First-principles data

optB88-vdW gives WSe2 (P63/mmc) (on the lattice of WS2) an elastic stiffness c13 of 51.13 GPa, an elastic stiffness c33 of 161.9 GPa, an elastic stiffness c44 of 41.76 GPa and a Poisson's ratio (Hill) of 0.251. Measurements on WSe2 (2H, P63/mmc) find a C33 of 52.1 GPa (few layers, 300 K, Raman spectroscopy with linear chain analysis) and a C44 of 18.6 GPa (few layers, 300 K, Raman spectroscopy with linear chain analysis).